According to PET-OMat-S (machine-learned potential), L-Mg₂NF has a mean lattice thermal conductivity at 300 K of 12.73 W/(m K), a lattice thermal conductivity across the c axis at 300 K of 14.58 W/(m K), a lattice thermal conductivity along the c axis at 300 K of 9.015 W/(m K) and a mean lattice thermal conductivity at 300 K with a single isotope of each element of 12.95 W/(m K).
According to PET-OMat-S (machine-learned potential), Ga2AlNP2 (space group Imm2) (at 2 GPa) has a mean lattice thermal conductivity at 300 K of 31.02 W/(m K) and a mean lattice thermal conductivity at 300 K with a single isotope of each element of 31.82 W/(m K).
According to PET-MAD-S 1.6+D3(BJ) (machine-learned potential), berndtite (tin disulfide) (space group P3̄m1) ((0001)-plane biaxial strain: -1.5%) has a mean lattice thermal conductivity at 300 K of 11.55 W/(m K), a lattice thermal conductivity across the c axis at 300 K of 16.49 W/(m K), a lattice thermal conductivity along the c axis at 300 K of 1.674 W/(m K) and a mean lattice thermal conductivity at 300 K with a single isotope of each element of 11.87 W/(m K). In experiments on SnS2 (P-3m1), the thermal conductivity is 3.45 W/(m K) (nanostructure, 16 nm, in the basal plane, 295 K, microfabricated thermoelectric measurement platform).
At the PET-MAD-S 1.6 (machine-learned potential) level, Al3As2Sb (space group P3m1) (at 2 GPa) shows a mean lattice thermal conductivity at 300 K of 28.38 W/(m K), a lattice thermal conductivity across the c axis at 300 K of 33.88 W/(m K), a lattice thermal conductivity along the c axis at 300 K of 17.36 W/(m K) and a mean lattice thermal conductivity at 300 K with a single isotope of each element of 28.62 W/(m K).
According to PET-OMAD-S (machine-learned potential), KYS₂ (space group R3m) has a mean lattice thermal conductivity at 300 K of 3.708 W/(m K), a lattice thermal conductivity across the c axis at 300 K of 4.610 W/(m K), a lattice thermal conductivity along the c axis at 300 K of 1.905 W/(m K) and a mean lattice thermal conductivity at 300 K with a single isotope of each element of 3.731 W/(m K).
According to PET-MAD-S 1.6 (machine-learned potential), CaZn₂P₂ (space group P3̄m1) (+3% [112̄0] uniaxial strain) has a mean lattice thermal conductivity at 300 K of 5.531 W/(m K), a lattice thermal conductivity across the c axis at 300 K of 6.099 W/(m K), a lattice thermal conductivity along the c axis at 300 K of 4.395 W/(m K) and a mean lattice thermal conductivity at 300 K with a single isotope of each element of 5.717 W/(m K). Measurements on unstrained CaZn2P2 (P-3m1) find a thermal conductivity of 3.3 W/(m K) (295 K, experimental lattice thermal conductivity).
At the PET-MAD-S 1.6 (machine-learned potential) level, InNbO₄ (indium niobate) (space group C2/m) shows a mean lattice thermal conductivity at 300 K of 5.842 W/(m K) and a mean lattice thermal conductivity at 300 K with a single isotope of each element of 5.845 W/(m K).
At the DFT-PBEsol level, CdBeZn₂S₄ (space group R3m) (remark: doubtful) shows a mean lattice thermal conductivity at 300 K of 7.538 W/(m K), a lattice thermal conductivity along the c axis at 300 K of 4.646 W/(m K) and a mean lattice thermal conductivity at 300 K with a single isotope of each element of 7.901 W/(m K).
At the PET-MAD-S 1.6 (machine-learned potential) level, BeZnSeTe (space group Pmm2) (+3.6% [001] uniaxial strain) shows a mean lattice thermal conductivity at 300 K of 17.77 W/(m K) and a mean lattice thermal conductivity at 300 K with a single isotope of each element of 19.23 W/(m K).
At the DFT-r2SCAN level, ZnCd3S4 (space group P-43m) shows a mean lattice thermal conductivity at 300 K of 11.03 W/(m K) and a mean lattice thermal conductivity at 300 K with a single isotope of each element of 11.68 W/(m K).
According to PET-OMat-S (machine-learned potential), Cd₃HgTe₄ (space group P4̄3m) has a mean lattice thermal conductivity at 300 K of 1.931 W/(m K) and a mean lattice thermal conductivity at 300 K with a single isotope of each element of 1.940 W/(m K).
At the PET-OMat-S+D3(BJ) (machine-learned potential) level, Cd2ZnSe3 (space group I-4m2) (at 3 GPa) shows a mean lattice thermal conductivity at 300 K of 2.748 W/(m K), a lattice thermal conductivity across the c axis at 300 K of 3.105 W/(m K) and a mean lattice thermal conductivity at 300 K with a single isotope of each element of 2.783 W/(m K). In the lab, Cd2ZnSe3 (alloy, P63mc) at ambient pressure shows a thermal conductivity of 2.449 W/(m K) (295 K, photopyroelectric diffusivity and effusivity).
According to DFT-PBEsol, Au₂GaAlO₄ (space group Pmma) (remark: doubtful) has a mean lattice thermal conductivity at 300 K of 20.97 W/(m K) and a mean lattice thermal conductivity at 300 K with a single isotope of each element of 21.07 W/(m K).
According to PET-MAD-S 1.6 (machine-learned potential), GaAl₃N₄ (space group P3m1) has a mean lattice thermal conductivity at 300 K of 142.7 W/(m K), a lattice thermal conductivity across the c axis at 300 K of 173.4 W/(m K), a lattice thermal conductivity along the c axis at 300 K of 81.48 W/(m K) and a mean lattice thermal conductivity at 300 K with a single isotope of each element of 147.9 W/(m K).
At the rev-vdW-DF2 level, hexagonal boron nitride (remark: doubtful: two programs disagree under rev-vdW-DF2) shows a mean lattice thermal conductivity at 300 K of 219.5 W/(m K), a lattice thermal conductivity across the c axis at 300 K of 326.2 W/(m K) and a mean lattice thermal conductivity at 300 K with a single isotope of each element of 270.4 W/(m K). Experimentally, it has a thermal conductivity of 20 W/(m K) (α (hexagonal), ceramic) and a thermal conductivity of 400 W/(m K) (hexagonal, in the basal plane, 298 K, bulk, approximate).
According to DFT-r2SCAN, stannite Ag₂CdGeSe₄ (space group I4̄2m) (remark: doubtful) has a mean lattice thermal conductivity at 300 K of 0.553 W/(m K) and a mean lattice thermal conductivity at 300 K with a single isotope of each element of 0.556 W/(m K).
According to DFT-PBEsol, SrMg₂N₂ (space group P3̄m1) has a mean lattice thermal conductivity at 300 K of 10.28 W/(m K), a lattice thermal conductivity across the c axis at 300 K of 11.62 W/(m K), a lattice thermal conductivity along the c axis at 300 K of 7.616 W/(m K) and a mean lattice thermal conductivity at 300 K with a single isotope of each element of 10.44 W/(m K).
According to DFT-r2SCAN, SeO3 (space group Pnna) (remark: doubtful: two programs disagree under PBEsol) has a mean lattice thermal conductivity at 300 K of 18.31 W/(m K) and a mean lattice thermal conductivity at 300 K with a single isotope of each element of 18.68 W/(m K).
At the PET-MAD-S 1.6+D3(BJ) (machine-learned potential) level, CdZnSeTe (space group I212121) (remark: doubtful) shows a mean lattice thermal conductivity at 300 K of 4.908 W/(m K) and a mean lattice thermal conductivity at 300 K with a single isotope of each element of 4.994 W/(m K).
At the PET-OMat-S (machine-learned potential) level, Cd₂HgS₃ (space group P4̄m2) shows a mean lattice thermal conductivity at 300 K of 2.187 W/(m K), a lattice thermal conductivity across the c axis at 300 K of 2.561 W/(m K), a lattice thermal conductivity along the c axis at 300 K of 1.440 W/(m K) and a mean lattice thermal conductivity at 300 K with a single isotope of each element of 2.222 W/(m K).
At the PET-OMAD-S (machine-learned potential) level, SrNbNO₂ (space group I4cm) shows a mean lattice thermal conductivity at 300 K of 4.942 W/(m K), a lattice thermal conductivity across the c axis at 300 K of 5.221 W/(m K), a lattice thermal conductivity along the c axis at 300 K of 4.385 W/(m K) and a mean lattice thermal conductivity at 300 K with a single isotope of each element of 4.948 W/(m K).
According to DFT-r2SCAN, LuAlO₃ (LuAP) (space group R3c) (remark: doubtful: two programs disagree under PBEsol) has a mean lattice thermal conductivity at 300 K of 7.198 W/(m K), a lattice thermal conductivity across the c axis at 300 K of 6.528 W/(m K), a lattice thermal conductivity along the c axis at 300 K of 8.538 W/(m K) and a mean lattice thermal conductivity at 300 K with a single isotope of each element of 7.201 W/(m K). Measurements on LuAlO3 (perovskite, Pnma) find a thermal conductivity of 11 W/(m K) (298 K, undoped, average of literature values).
According to DFT-r2SCAN, Li₂CaO₂ (space group P3̄m1) has a mean lattice thermal conductivity at 300 K of 10.38 W/(m K), a lattice thermal conductivity across the c axis at 300 K of 10.94 W/(m K), a lattice thermal conductivity along the c axis at 300 K of 9.264 W/(m K) and a mean lattice thermal conductivity at 300 K with a single isotope of each element of 10.52 W/(m K).
At the DFT-r2SCAN level, CdHgS₂ (space group P3m1) ((2,2) superlattice) shows a mean lattice thermal conductivity at 300 K of 1.563 W/(m K), a lattice thermal conductivity across the c axis at 300 K of 1.844 W/(m K) and a mean lattice thermal conductivity at 300 K with a single isotope of each element of 1.585 W/(m K).
At the PET-OMAD-S+D3(BJ) (machine-learned potential) level, In2GaAlP4 (space group R3m) shows a mean lattice thermal conductivity at 300 K of 28.37 W/(m K), a lattice thermal conductivity across the c axis at 300 K of 32.49 W/(m K) and a mean lattice thermal conductivity at 300 K with a single isotope of each element of 28.68 W/(m K).
According to DFT-PBEsol, fluorite-type strontium bromide has a mean lattice thermal conductivity at 300 K of 1.576 W/(m K) and a mean lattice thermal conductivity at 300 K with a single isotope of each element of 1.578 W/(m K).
At the PET-OMAD-S (machine-learned potential) level, In₃AlSb₄ (space group R3m) shows a mean lattice thermal conductivity at 300 K of 9.008 W/(m K), a lattice thermal conductivity across the c axis at 300 K of 10.00 W/(m K) and a mean lattice thermal conductivity at 300 K with a single isotope of each element of 9.061 W/(m K).
At the PET-OMAD-S (machine-learned potential) level, AlBN₂ (space group P4̄m2) ((001)-plane biaxial strain: +2%) shows a mean lattice thermal conductivity at 300 K of 89.05 W/(m K), a lattice thermal conductivity across the c axis at 300 K of 103.5 W/(m K), a lattice thermal conductivity along the c axis at 300 K of 60.15 W/(m K) and a mean lattice thermal conductivity at 300 K with a single isotope of each element of 91.31 W/(m K).
According to DFT-PBEsol, α-lithium oxide (remark: doubtful) has a mean lattice thermal conductivity at 300 K of 20.88 W/(m K) and a mean lattice thermal conductivity at 300 K with a single isotope of each element of 21.58 W/(m K).
At the PET-OMAD-S (machine-learned potential) level, GaAl₂N₃ (space group P3̄m1) ([0001]–[11̄00] shear strain: +2.4%) shows a mean lattice thermal conductivity at 300 K of 16.46 W/(m K), a lattice thermal conductivity across the c axis at 300 K of 17.28 W/(m K), a lattice thermal conductivity along the c axis at 300 K of 14.82 W/(m K) and a mean lattice thermal conductivity at 300 K with a single isotope of each element of 16.56 W/(m K).
At the DFT-r2SCAN level, B₂AsP (space group P3m1) ((4,4) superlattice) shows a mean lattice thermal conductivity at 300 K of 316.2 W/(m K), a lattice thermal conductivity across the c axis at 300 K of 428.3 W/(m K), a lattice thermal conductivity along the c axis at 300 K of 92.11 W/(m K) and a mean lattice thermal conductivity at 300 K with a single isotope of each element of 342.5 W/(m K).
According to PET-OMAD-S (machine-learned potential), GeSi₅ (space group Imm2) has a mean lattice thermal conductivity at 300 K of 45.73 W/(m K) and a mean lattice thermal conductivity at 300 K with a single isotope of each element of 49.52 W/(m K).